{"formula": "ordered GaP₀.₅As₀.₅", "sg": "P3m1, #156", "case": "under biaxial strain of +0.5% in the (0001) plane", "xc": "SevenNet-0 (machine-learned potential)", "average volume per atom [Å³/atom]": 22.3}
{"formula": "Ba2PbSnSe3S", "sg": "Pm", "xc": "PET-OMat-S (machine-learned potential)", "average volume per atom [Å³/atom]": 32.8}
{"formula": "LiAg₃", "sg": "Pm3̄m, #221", "xc": "r²SCAN", "average volume per atom [Å³/atom]": 16.5}
{"formula": "MgAg₂Cu", "sg": "I4/mmm, #139", "case": "under biaxial strain of -2.4% in the (110) plane", "xc": "PET-OMAD-S (machine-learned potential)", "average volume per atom [Å³/atom]": 15.2}
{"formula": "LiMgBN₂", "sg": "I4̄m2, #119", "xc": "OFR2", "average volume per atom [Å³/atom]": 12.5}
{"formula": "HfAu3", "sg": "I4/mmm", "xc": "r²SCAN", "average volume per atom [Å³/atom]": 18.0}
{"formula": "LaN₂", "sg": "I4/mmm, #139", "xc": "r²SCAN", "average volume per atom [Å³/atom]": 14.5}
{"formula": "ordered SnS₁.₇₅Te₀.₂₅", "sg": "R3m, #160", "xc": "r2SCAN+SOC", "average volume per atom [Å³/atom]": 25.0}
{"formula": "NbFeIr₆", "sg": "P6̄m2, #187", "xc": "PBEsol", "remark": "not the ground state", "average volume per atom [Å³/atom]": 14.1}
{"formula": "ordered Ca₂NCl₀.₅I₀.₅", "sg": "R3̄m, #166", "xc": "r2SCAN+D3(BJ)-ATM", "average volume per atom [Å³/atom]": 20.5}
{"formula": "ordered MgSe₀.₅Te₀.₅", "sg": "R3̄m, #166", "case": "under biaxial strain of -0.8% in the (0001) plane", "xc": "WC", "average volume per atom [Å³/atom]": 23.2}
{"formula": "ε-TaN", "sg": "P6̄2m, #189", "lab value": "volume 11.34 Å³/atom (diffraction)", "xc": "optB88-vdW", "average volume per atom [Å³/atom]": 11.4}
{"formula": "S", "sg": "Cmme, #67", "lab value": "S (Fddd): volume 25.76 Å³/atom (298 K, diffraction)", "xc": "BEEF-vdW", "average volume per atom [Å³/atom]": 29.0}
{"formula": "KAlS₂", "sg": "Ama2, #40", "xc": "HSE06", "average volume per atom [Å³/atom]": 30.4}
{"formula": "HfTi2SiO8", "sg": "Cmm2", "case": "at 6 GPa", "xc": "r²SCAN", "average volume per atom [Å³/atom]": 10.0}
{"formula": "CoO", "sg": "Cmc21", "lab value": "CoO (Fm-3m): volume 9.65 Å³/atom (diffraction)", "xc": "PBEsol", "average volume per atom [Å³/atom]": 10.5}
{"formula": "SrBeSbH", "sg": "P3m1, #156", "case": "under uniaxial strain of +1.5% in the [0001] direction", "xc": "r²SCAN", "average volume per atom [Å³/atom]": 19.4}
{"formula": "MgGeP2", "sg": "P-4m2", "xc": "PBEsol", "average volume per atom [Å³/atom]": 21.8}
{"formula": "Mo₂Pt₃Ag₃", "sg": "Amm2, #38", "xc": "r2SCAN+SOC", "average volume per atom [Å³/atom]": 16.0}
{"formula": "TiPt₂Ga", "sg": "P6₃/mmc, #194", "xc": "r2SCAN+SOC", "average volume per atom [Å³/atom]": 16.0}
{"formula": "K₄InI₄Br", "sg": "Cm, #8", "xc": "r²SCAN", "average volume per atom [Å³/atom]": 42.6}
{"formula": "La₂Pt₄ZnAg₃", "sg": "C222, #21", "case": "under biaxial strain of -2% in the (100) plane", "xc": "r²SCAN", "average volume per atom [Å³/atom]": 20.2}
{"formula": "Ba2CoAgC", "sg": "P4/mmm", "xc": "HSE12s+SOC", "remark": "doubtful: the cells may be in different spin or electronic states, so their differences needn't come from the stated change", "average volume per atom [Å³/atom]": 26.2}
{"formula": "K₃HfZr₂Te₆", "sg": "Cm, #8", "xc": "MACE-MPA-0 (machine-learned potential)", "average volume per atom [Å³/atom]": 32.1}
{"formula": "TiNbWAl", "sg": "I4̄m2, #119", "xc": "r²SCAN", "average volume per atom [Å³/atom]": 16.4}
{"formula": "Sn₂SiC", "sg": "P3m1, #156", "xc": "optPBE-vdW", "average volume per atom [Å³/atom]": 22.3}
{"formula": "ordered Zr₀.₅Ti₀.₅Zn₂", "sg": "F4̄3m, #216", "case": "under biaxial strain of +2.25% in the (001) plane", "xc": "PBEsol", "average volume per atom [Å³/atom]": 15.7}
{"formula": "LiSrAs", "sg": "P6₃/mmc, #194", "lab value": "LiSrAs (Pnma): volume 23.13 Å³/atom (295 K, diffraction)", "xc": "r²SCAN", "average volume per atom [Å³/atom]": 23.7}
{"formula": "chalcopyrite ZnSnP2", "sg": "I-42d", "case": "-0.8% uniaxial strain along [001]", "xc": "PBEsol", "average volume per atom [Å³/atom]": 22.2}
{"formula": "Cu4TiSe4", "sg": "I-42m", "xc": "PET-OMat-S (machine-learned potential)", "average volume per atom [Å³/atom]": 20.2}
{"formula": "W2Ta2Si7Ge", "sg": "I4mm", "xc": "r2SCAN+SOC", "average volume per atom [Å³/atom]": 14.1}
{"formula": "BaCuAlSi₂", "sg": "I4̄m2, #119", "xc": "r²SCAN", "average volume per atom [Å³/atom]": 19.9}